DFT results

BLYP run on hexagonal B₂Mg finished: elastic stiffness coefficient c33 = 264 GPa, elastic stiffness coefficient c44 = 57.4 GPa, elastic stiffness coefficient c66 = 178 GPa
SCAN run on RuO2 [Pa-3] finished: elastic stiffness coefficient c33 = 452 GPa, elastic stiffness coefficient c44 = 177 GPa, elastic stiffness coefficient c66 = 177 GPa [experiment: C44 144 GPa (cubic Pa-3, Brillouin scattering)]
r2SCAN0 run on B₃Ca₄GdO₁₀ [Cm] finished: elastic stiffness coefficient c33 = 174 GPa, elastic stiffness coefficient c44 = 31.0 GPa, elastic stiffness coefficient c66 = 55.7 GPa
revPBE run on InO₄V [Cmcm] finished: elastic stiffness coefficient c33 = 124 GPa, elastic stiffness coefficient c44 = 41.0 GPa, elastic stiffness coefficient c66 = 34.1 GPa
optB88-vdW run on rock salt SeSr [Fm3̄m] finished: elastic stiffness coefficient c33 = 105 GPa, elastic stiffness coefficient c44 = 21.4 GPa, elastic stiffness coefficient c66 = 21.4 GPa
AM05 run on C15 Al₂Ca finished: elastic stiffness coefficient c33 = 122 GPa, elastic stiffness coefficient c44 = 45.0 GPa, elastic stiffness coefficient c66 = 45.0 GPa
DFT (PBEsol) run on epsilon-FeSi [P213] finished: elastic stiffness coefficient c33 = 422 GPa, elastic stiffness coefficient c44 = 166 GPa, elastic stiffness coefficient c66 = 166 GPa [experiment: C44 125.2 GPa (single crystal, 300 K)]